When Ge2MnO7Sr2 [P-421m] is calculated with SOGGA, the largest local spin magnetic moment μ_spin is 4.375 μB. When it is measured, the ordered moment is 3.99 μB (for Mn, 2.5 K, neutron powder diffraction).
We ran DFT-LDA on neutral Va_Mo in MoSiV2 [P42/mmc] (32-atom supercell) (remark: doubtful: the average over energy may be far from the value at the Fermi level itself, and can even change the other way) and found that its density of electronic states g(E) within roughly 0.4 eV on either side of the Fermi level is 0.838 states/eV per atom.